Simulation summary

tetragonal In2PAs (P-4m2) (biaxial ε∥ = +3%, (001) plane) was studied in PET-OMAD-S (machine-learned potential) (remark: without LO-TO splitting), where its maximum zone-center phonon frequency (no LO-TO splitting) equals 288 cm⁻¹.
Within MACE-MPA-0 (machine-learned potential), monoclinic AuAgIn3 (C2) (remark: without LO-TO splitting) is found to have a maximum zone-center phonon frequency (no LO-TO splitting) of 132 cm⁻¹.
rhombohedral MgGeN2 (magnesium germanium nitride) (R3m) (biaxial ε∥ = -0.75%, (0001) plane) was studied in PBEsol (remark: without LO-TO splitting), where its maximum zone-center phonon frequency (no LO-TO splitting) equals 828 cm⁻¹.
Within PET-OMat-S (machine-learned potential), trigonal CuPd2AuSn2 (P-3m1) (remark: without LO-TO splitting) is found to have a maximum zone-center phonon frequency (no LO-TO splitting) of 156 cm⁻¹.
tetragonal Ba2IrO4 (I4/mmm) was studied in r2SCAN (remark: without LO-TO splitting), where its maximum zone-center phonon frequency (no LO-TO splitting) equals 573 cm⁻¹.
Within MACE-MPA-0 (machine-learned potential), monoclinic Ag2Cu3PdSn2 (Pm) (remark: without LO-TO splitting) is found to have a maximum zone-center phonon frequency (no LO-TO splitting) of 169 cm⁻¹.
rhombohedral MgZn4Se3Te2 (R3m) was studied in SevenNet-l3i5 (machine-learned potential) (remark: without LO-TO splitting), where its maximum zone-center phonon frequency (no LO-TO splitting) equals 269 cm⁻¹.
Within PBEsol, monoclinic GeSi2O6 (C2) (remark: without LO-TO splitting) is found to have a maximum zone-center phonon frequency (no LO-TO splitting) of 1098 cm⁻¹.
trigonal ScCu2GaO4 (P-3m1) (ε_biax = +3% in the (0001) plane, all other strains zero) was studied in r2SCAN (remark: without LO-TO splitting), where its maximum zone-center phonon frequency (no LO-TO splitting) equals 714 cm⁻¹.
Within PET-OMat-S+D3(BJ) (machine-learned potential), a two-dimensional (2D) nanosheet of InSbSe2Te (constrained to the BiSbSe2Te lattice) (remark: without LO-TO splitting) is found to have a maximum zone-center phonon frequency (no LO-TO splitting) of 182 cm⁻¹.
wurtzite SiGe (P63mc) (-1.5% uniaxial strain along [1-100]) was studied in GFN1-xTB (tight binding) (remark: without LO-TO splitting), where its maximum zone-center phonon frequency (no LO-TO splitting) equals 341 cm⁻¹. As measured, Si0.5Ge0.5 (diamond-type random alloy, Fd-3m) has a highest zone-centre phonon of 490 cm⁻¹ (film, 300 K, Raman scattering).
Within PBE, SiO2 (P3121) (remark: without LO-TO splitting) is found to have a maximum zone-center phonon frequency (no LO-TO splitting) of 1139 cm⁻¹. In the lab, it shows a highest zone-centre phonon of 1157 cm⁻¹ (1.5 K, infrared reflectivity fit).